YCuOSe (space group P4/nmm) / DD-RSH-CAM / calculated energy gap 3.0 eV [measured: optical gap = 2.58 eV (tetragonal, powder, direct, diffuse reflection)]
BaAu2InBi (space group I-4m2), (100) surface, 9.4 Å film / DFT-PBEsol / calculated energy gap 0.0 eV
SrCa3Ge2(010) surface (space group Pmc2_1), 9.0-Å-thick slab / HSE12s / calculated energy gap 0.3 eV
RbAgZnS2 (space group Cmme) / rSCAN / calculated energy gap 2.3 eV [measured: RbAgZnS2 (alloy, I4/mmm): band gap = 2.05 eV (UV-vis diffuse reflectance)]
Ru2GeSi (space group Fm-3m), (110) surface, 4.2 Å film / DFT-HSE06 / calculated energy gap 0.0 eV [measured: bulk RuSi0.5Ge0.5 (alloy, P213): band gap = 0.2 eV (electrical transport)]
W2N3 (space group P6_3/mmc), 2D sheet, 3-layer slab / HSE06+D3(BJ) / calculated energy gap 0.0 eV
Pb2GeTe3 (space group C2/m) / r2SCAN0 / calculated energy gap 1.5 eV
Ca2OPo (space group P4/nmm) / DFT-HSE06 / calculated energy gap 2.5 eV
Ta4Ir5 (space group I4/mmm) / DFT (LDA) / calculated energy gap 0.0 eV
Rb2LiRhH6(11-20) surface (space group P-3m1), 8.9-Å-thick slab / DFT-PBEsol / calculated energy gap 2.4 eV
K2Ag2GeS4(001) surface (space group Fddd), 20.7-Å-thick slab / DFT-r2SCAN / calculated energy gap 2.3 eV
TaMoSe4 (space group Pmma), 2D sheet, 4-layer slab / HSE06+D3(BJ) / calculated energy gap 0.0 eV
Co3AuSn2 (space group P-3m1), (10-10) surface, 11.2 Å film / DFT-HSE06 / calculated energy gap 0.0 eV
KAs2 (space group C2/m) / HISS / calculated energy gap 1.4 eV
RhCu4Zn5(110) surface (space group P4/mmm), 4.2-Å-thick slab / DFT-HSE06 / calculated energy gap 0.0 eV
Pt4Sn (space group Imma), (001) surface, 7.3 Å film / DFT-HSE06 / calculated energy gap 0.0 eV
CaRuCuSi2 (space group I-4m2), (100) surface, 6.0 Å film / DFT (LDA) / calculated energy gap 0.0 eV
Pb3CdSSe3 (space group Imm2) / DFT-HSE06 / calculated energy gap 1.3 eV
AlCu, film with its surfaces parallel to the (010) planes, ~8 Å thick, indexed on the ordered crystal's axes, outermost Al replaced by Ti / MS0 / calculated energy gap 0.0 eV
Zr3Au2Zn4 (space group C2/m) / BEEF-vdW / calculated energy gap 0.0 eV
LaNiAgSi2 (space group P4/nmm), (100) surface, 4.2 Å film / HISS / calculated energy gap 0.0 eV
PuCu2Si2(100) surface (space group I4/mmm), 3.9-Å-thick slab / DFT (LDA) (remark: not the ground state) / calculated energy gap 0.0 eV
NbW2Mo3 (space group Cmmm) / DFT-HSE06 / calculated energy gap 0.0 eV
ZrAu2, film with its surfaces parallel to the (100) planes, approximately 7 Å thick, with Ag on the outermost Au sites / DFT-HSE06 / calculated energy gap 0.0 eV